DFT results

According to TASK, ordered K₀.₅Na₀.₅Cl (#164) (+0.75% biaxial strain in the (0001) plane) has a mean electron mass of 0.49 electron masses.
According to mBJ, thortveitite-type In₂Si₂O₇ (+1% biaxial strain in the (001) plane) has a mean electron mass of 0.44 electron masses.
According to DFT-PBEsol, MgS (#186) has a mean electron mass of 0.25 electron masses.
At the DFT-PBEsol level, ordered ZnSn₀.₅Si₀.₅O₃ (#146) (+2.4% biaxial strain in the (0001) plane) shows a mean electron mass of 0.23 electron masses.
At the PBE+D3(BJ) level, ordered ZnS₀.₂Se₀.₄Te₀.₄ (#160) (+2.4% uniaxial strain along [11-20], other dimensions held) (remark: doubtful: the gap is so narrow that the bands may be inverted) shows a mean electron mass of 0.08 electron masses.
According to DFT (r2SCAN), a 2D sheet of Pb₃ICl₅ has a mean electron mass of 0.41 electron masses.
At the DFT-PBEsol level, CsAsF₆ (#148) shows a mean electron mass of 0.92 electron masses.
At the vdW-DF-C09 level, Cd4HgS5 (Cm) shows a mean electron mass of 0.09 electron masses.
At the rev-vdW-DF2 level, KNbO3 (Pm-3m) (-2.4% uniaxial strain along [111]) (remark: doubtful: the result may have an error that comes from the set-up or the analysis) shows a mean electron mass of 0.38 electron masses.
According to DFT (LDA), Sn₂TiS₆ (#164) (+1.2% biaxial strain in the (0001) plane) (remark: doubtful: the gap is so narrow that the bands may be inverted) has a mean electron mass of 0.98 electron masses.
At the SCAN level, H2Mg2SiO5 (Imm2) (-1% biaxial strain in the (001) plane) shows a mean electron mass of 0.47 electron masses.
According to DFT (LDA), ordered Na₀.₇₅Li₀.₂₅S (#164) (+2.4% biaxial strain in the (0001) plane, other dimensions held) has a mean electron mass of 0.77 electron masses.
As measured, unstrained AgCl (Fm-3m) has an electron mass of 0.302 m_e. At the PBE+D3(BJ) level, rock-salt AgCl (+1.6% biaxial strain in the (111) plane) shows a mean electron mass of 0.27 electron masses.
According to DFT-PBEsol, Ga3AlAs4 (P3m1) has a mean electron mass of 0.05 electron masses.
At the DFT (LDA) level, orthorhombic ZnSiN₂ (-1% uniaxial strain along [001]) shows a mean electron mass of 0.36 electron masses.
According to DFT-PBEsol, ordered CuGa₀.₅Al₀.₅O₂ (#164) (-3% biaxial strain in the (0001) plane, other dimensions held) has a mean electron mass of 0.56 electron masses.
At the optB88-vdW level, SnSi₂Ge₃ (#21) (remark: doubtful: the gap is so narrow that the bands may be inverted) shows a mean electron mass of 0.14 electron masses.
At the PBE+D3(BJ) level, Hf3ZrS5Se3 (Cm) (+1% biaxial strain in the (100) plane) shows a mean electron mass of 0.54 electron masses.
According to DFT-PBEsol, ordered Zr₀.₂₅Ti₀.₇₅O₂ (#10) (-3% biaxial strain in the (100) plane) (remark: doubtful) has a mean electron mass of 0.86 electron masses.
According to DFT (r2SCAN), thortveitite-type Mg₂As₂O₇ has a mean electron mass of 0.42 electron masses.
According to DFT-PBEsol, ordered Mg₀.₅Cd₀.₅In₂O₄ (#216) (-3% uniaxial strain along [110]) has a mean electron mass of 0.20 electron masses.
At the DFT-PBE level, HfSi2O6 (C2/c) (remark: doubtful) shows a mean electron mass of 1.07 electron masses.
At the DFT-PBEsol level, Mg₂Na₂CS (#99) shows a mean electron mass of 0.17 electron masses.
At the AM05 level, MnCdSe₂ (#6) shows a mean electron mass of 0.14 electron masses.